According to PET-OMAD-S (machine-learned potential), CuCNS (space group Cmc21) has a volume of 16.6 Å³/atom. Measurements on CuCNS (Pbca) find a volume of 16.53 Å³/atom (diffraction).
According to HSE06, a V_Sc (q = 0) center (next to 7 Ir, 1 Pt and 6 Sc) in Sc6Ir5Pt (space group Cmmm) (36-atom supercell, referenced to the pure elements) (remark: doubtful: it includes the strain energy of another functional's geometry) has a formation enthalpy of 4.29 eV.
At the HSE06 level, Ni5Ag3 (space group Cmmm) (remark: doubtful: the run may have ended in a false, metastable or unconverged electronic or spin state) shows a near-Fermi-level density of states (DOS, window half-width ≈ 0.4 eV) of 0.272 states/eV per atom, a spin polarization P close to the Fermi level of -18.69 % and a max. atomic spin moment ms of 0.962 Bohr magnetons.
According to LDA, the (101) surface of MoCr8 (space group I4/mmm) (5.4 Å film) (remark: doubtful: it includes the strain energy of another functional's geometry) has a surface energy γ of 3.98 J m-2.
At the PBEsol+DMFT level, a Mo_Ga center in 2H β-gallium selenide (site fraction 1/16) shows a long-time d-shell moment in the paramagnet (maximum over sites) of 2.054 Bohr magnetons and an instantaneous d-shell moment (maximum over sites) of 2.576 Bohr magnetons.
At the r2SCAN+D3(BJ) level, an As_Se center (site 3 of 3) in In4Se3S (space group P63mc) (site fraction 1/18) shows a lattice parameter a of 4.003 Å, a lattice parameter c of 33.06 Å, an average nearest-neighbor distance at the 3-coordinate dopant site of 2.574 Å and a ΔV_atom/V_atom of -0.427 %.
At the PBEsol level, Cd2Hg2S2SeTe (space group Amm2) shows a volume of 28.2 Å³/atom.
According to PBEsol+DMFT, the HfVO4 (010) surface (space group P2/c) (thickness t = 10.2 Å) has a long-time d-shell moment in the paramagnet (maximum over sites) of 0.983 Bohr magnetons and an instantaneous d-shell moment (maximum over sites) of 1.552 Bohr magnetons.
At the r2SCAN level, a Mg_Sr (q = 0) center in SrMgAgAl2 (space group Imm2) (25-atom supercell, referenced to the pure elements) shows a formation enthalpy of 1.84 eV.
At the HSEsol level, the (010) surface of TiCoP (space group Pnma) (3.5 Å film) shows a calculated bandgap of 0.00 eV.
According to WC, CdAg11Al20 (space group I-4m2) has a near-Fermi-level density of states (DOS, window half-width ≈ 0.4 eV) of 0.369 states/eV per atom.
According to PBEsol, Al substituting for Co in Ta4RhCo (space group P4/mcc) (1 in 4) has a near-Fermi-level density of states (DOS, window half-width ≈ 0.4 eV) of 0.875 states/eV per atom.